| compound | space group | case | measured | method | volume per atom [Å³/atom] |
|---|---|---|---|---|---|
| Au3 Mg1 | Pm-3m | - | Au3 Mg1 (Cmcm): volume 16.92 Å³/atom (diffraction) | SevenNet-0 (machine-learned potential) | 17.8 |
| Ge4 Hf1 N8 Si1 | C2/m | - | - | GGA-PBEsol | 10.4 |
| Ag2 Co1 Cu1 | Pmm2 | biaxial ε∥ = -3%, (001) plane | - | GGA-PBEsol | 13.7 |
| stage-1 RbC8 | - | uniaxial [010] strain of +1.2% | - | r2SCAN meta-GGA | 13.5 |
| anatase (TiO2) | - | - | volume 11.37 Å³/atom (298 K, diffraction) | r2SCAN meta-GGA | 11.4 |
| Co3Ni2Si10 | C2/m | +1% uniaxial strain along [010] | - | GFN1-xTB (tight binding) | 14.1 |
| ordered Ge0.25Si0.75 | P3m1 | under an applied pressure of 8 GPa | - | GFN1-xTB (tight binding) | 20.9 |
| Ga3NAs2 | Imm2 | - | - | PET-MAD-S 1.6 (machine-learned potential) | 18.3 |
| Ge2ZrTiO6 | P4mm | - | - | MACE-MPA-0 (machine-learned potential) | 13.8 |
| Al2 Ga1 P3 | P3m1 | - | - | GGA-PBEsol | 20.4 |
| ε-InSe | - | - | - | SevenNet-l3i5+D3(BJ) (machine-learned potential) | 29.8 |
| CoNiSi4 | R-3m | +0.5% biaxial strain in the (10-10) plane | - | SevenNet-l3i5 (machine-learned potential) | 13.0 |
| ordered Ga2S1.5Te1.5 | Immm | under an applied pressure of 4 GPa | - | DFT-LDA | 20.0 |
| hexagonal Ag2O | - | biaxial ε∥ = +1.5%, (0001) plane | unstrained Ag2O (Pn-3m): volume 17.98 Å³/atom (diffraction) | GGA-PBEsol | 13.8 |
| Ga1 O6 Pb2 V1 | P4/mmm | under an applied pressure of 4 GPa | - | GGA-PBE | 11.8 |
| Al1 Au1 Ga1 P3 | P3m1 | - | - | GGA-PBE | 21.4 |
| AsAl2BN4 | Cm | - | - | PET-OMAD-S (machine-learned potential) | 9.4 |
| Mo1 S1 Te1 | R3m | - | - | SevenNet-0+D3(BJ) (machine-learned potential) | 20.5 |
| Mn2 Pt2 Sb1 Sn1 | R3m | - | - | GGA-PBE | 20.5 |
| Al1 H4 Tl1 | I4/mcm | biaxial ε∥ = +4.5%, (001) plane | - | CHGNet 0.3.0 (machine-learned potential) | 12.3 |
| Bi1 P1 Zn3 | Pmm2 | biaxial ε∥ = +2.4%, (001) plane | - | revTPSS | 21.5 |
| Se1 Zn1 | - | - | volume 22.76 Å³/atom (diffraction) | WC | 22.9 |
| ordered Hf0.5Zr0.5SiO4 | I-4m2 | - | - | SevenNet-0+D3(BJ) (machine-learned potential) | 11.0 |
| maldonite (Au2Bi) | - | - | volume 20.87 Å³/atom (diffraction) | revTPSS | 21.0 |
| Co2 Ni1 Si6 | P-3m1 | biaxial ε∥ = -3.6%, (0001) plane | - | GGA-PBEsol | 12.2 |
| Ru | - | - | volume 13.57 Å³/atom (diffraction) | PW91 | 13.8 |
| Ca1 Os1 S3 | I4/mcm | - | - | MACE-MPA-0 (machine-learned potential) | 19.0 |
| Ca1 Ga1 H1 Sn1 | P3m1 | - | volume 20.68 Å³/atom (diffraction) | r2SCAN meta-GGA | 20.3 |
| N1 Tc1 | P6_3/mmc | biaxial ε∥ = +2.4%, (0001) plane | - | GGA-PBE | 9.9 |
| ordered Hf0.25Zr0.25Ti0.5O2 | Pmm2 | - | - | PET-OMat-S (machine-learned potential) | 10.8 |
| C1 Ge1 In1 V1 | R3m | - | - | GGA-PBEsol | 18.6 |
| ordered Ge1.5Si0.5C | P3m1 | under an applied pressure of 1 GPa | - | DFT-LDA | 14.3 |